{"formula": "ScInAl2N4", "sg": "P3m1, trigonal", "case": "-2.25% biaxial strain in the (11-20) plane", "xc": "PBE", "static dielectric constant": 11}
{"formula": "AgCu3O2", "sg": "R-3m", "xc": "PBEsol", "remark": "doubtful", "static dielectric constant": 11}
{"formula": "Na2MoO4", "sg": "Fd-3m, cubic", "case": "+1% uniaxial strain along [001], other dimensions held", "xc": "r2SCAN", "static dielectric constant": 6, "experimental value": "unstrained Na2MoO4 (Fd-3m): static permittivity = 4.1 (ceramic, microwave, 13.394 GHz)"}
{"formula": "GaAs", "sg": "F-43m, cubic", "case": "on the lattice of GaP", "xc": "PW91", "remark": "doubtful", "static dielectric constant": 14, "experimental value": "unstrained GaAs (zincblende, F-43m): static permittivity = 12.9 (300 K)"}
{"formula": "CdZnGe2O6", "sg": "R3", "xc": "PBEsol", "static dielectric constant": 15}
{"formula": "HfSn2SiO8", "sg": "Cmmm, orthorhombic", "case": "+1.5% biaxial strain in the (001) plane", "xc": "PBEsol", "static dielectric constant": 19}
{"formula": "w-BN", "case": "+1.5% biaxial strain in the (10-10) plane", "xc": "PBEsol", "static dielectric constant": 7, "experimental value": "unstrained BN (phase not stated): static permittivity = 4.2 (ceramic, 298 K, at 1 MHz)"}
{"formula": "zircon-type ScPO4", "case": "+1.5% uniaxial strain along [110]", "xc": "PBEsol", "static dielectric constant": 11}
{"formula": "MgSiO3", "sg": "R3c", "case": "-2.4% biaxial strain in the (0001) plane", "xc": "PBE", "static dielectric constant": 12, "experimental value": "unstrained MgSiO3 (enstatite, Pbca): static permittivity = 8 (typical rounded value, at MHz to GHz)"}
{"formula": "hexagonal GaP", "case": "+0.75% biaxial strain in the (0001) plane", "xc": "PBE", "remark": "doubtful", "static dielectric constant": 13, "experimental value": "unstrained GaP (zincblende, F-43m): static permittivity = 11.1 (300 K)"}
{"formula": "zinc-blende CdS", "sg": "F-43m", "case": "+3% biaxial strain in the (001) plane", "xc": "PBE", "remark": "doubtful", "static dielectric constant": 11, "experimental value": "unstrained CdS (P63mc): static permittivity = 9.53 (single crystal, SAW substrate)"}
{"formula": "BaS", "sg": "Fm-3m, cubic", "case": "on the lattice of PbS", "xc": "PBEsol", "remark": "doubtful", "static dielectric constant": 13, "experimental value": "unstrained BaS (NaCl structure, Fm-3m): static permittivity = 9.1 (polycrystal, 298 K)"}
{"formula": "ScCl3", "sg": "P63/m, hexagonal", "xc": "PBEsol", "static dielectric constant": 6}
{"formula": "Al2PAs", "sg": "P-4m2", "xc": "PBE", "static dielectric constant": 11}
{"formula": "Ga5BP6", "sg": "Cm, monoclinic", "xc": "PBEsol", "static dielectric constant": 13}
{"formula": "rhombohedral KNbO3", "sg": "R3m", "case": "+1% uniaxial strain along [0001]", "xc": "PBE", "static dielectric constant": 25, "experimental value": "unstrained KNbO3 (Amm2): static permittivity = 700 (293 K, approximate value)"}
{"formula": "Sr2TlAsI2", "sg": "P-6m2, hexagonal", "xc": "PBE", "remark": "doubtful", "static dielectric constant": 15}
{"formula": "Al2ScN3", "sg": "P3m1, trigonal", "case": "+4.5% uniaxial strain along [1-100]", "xc": "PBEsol", "static dielectric constant": 11}
{"formula": "GaAl3N4", "sg": "Pm, monoclinic", "case": "+1% biaxial strain in the (010) plane", "xc": "PBEsol", "static dielectric constant": 9}
{"formula": "ScBN2", "sg": "P3m1, trigonal", "case": "on the lattice of AlBN2", "xc": "PBE", "static dielectric constant": 16}
{"formula": "InH3O3", "sg": "P63/m, hexagonal", "xc": "PBEsol", "static dielectric constant": 7}
{"formula": "ZrS2", "sg": "P-3m1, trigonal", "case": "-1.5% biaxial strain in the (0001) plane, other dimensions held", "xc": "PBE+D3(BJ)", "static dielectric constant": 38, "experimental value": "unstrained ZrS2 (CdI2 type, P-3m1): static permittivity = 34.5 (in the basal plane, 298 K, from oscillator fit to reflectance, infrared reflectance)"}
{"formula": "monoclinic SrC2", "case": "-2% uniaxial strain along [001]", "xc": "PBE", "static dielectric constant": 9}
{"formula": "CrVO4-type InVO4", "xc": "PBEsol", "static dielectric constant": 9}
{"formula": "wurtzite AlN", "case": "+2% uniaxial strain along [0001]", "xc": "PBEsol", "static dielectric constant": 9, "experimental value": "unstrained AlN (P63mc): static permittivity = 8.8 (298 K)"}
{"formula": "InGaAl2N4", "sg": "P3m1, trigonal", "case": "+3% uniaxial strain along [0001]", "xc": "PBE", "remark": "doubtful", "static dielectric constant": 11}
{"formula": "alpha-Ge3N4", "case": "-2.4% biaxial strain in the (0001) plane, other dimensions held", "xc": "PBEsol", "static dielectric constant": 10, "experimental value": "Ge3N4 (phase not stated): static permittivity = 6.5 (film)"}
{"formula": "SnS2", "sg": "I-42d", "case": "+2.4% biaxial strain in the (001) plane", "xc": "PBE", "static dielectric constant": 9, "experimental value": "unstrained SnS2 (P-3m1): static permittivity = 17.8 (in the basal plane)"}
{"formula": "rutile-type SiO2", "case": "at 6 GPa", "xc": "PBE", "static dielectric constant": 11, "experimental value": "SiO2 (amorphous, fused silica) at ambient pressure: static permittivity = 3.78"}
{"formula": "perovskite BaZrS3", "case": "+2% biaxial strain in the (100) plane", "xc": "PBEsol", "remark": "doubtful", "static dielectric constant": 34, "experimental value": "unstrained BaZrS3 (distorted perovskite (GdFeO3 type), Pnma): static permittivity = 80 (single crystal, impedance spectroscopy)"}
{"formula": "Al2CS", "sg": "R3m, rhombohedral", "case": "-3% biaxial strain in the (0001) plane", "xc": "PBE", "static dielectric constant": 11}
{"formula": "sulvanite-type Cu3TaS4", "sg": "P-43m", "xc": "PBEsol", "static dielectric constant": 7}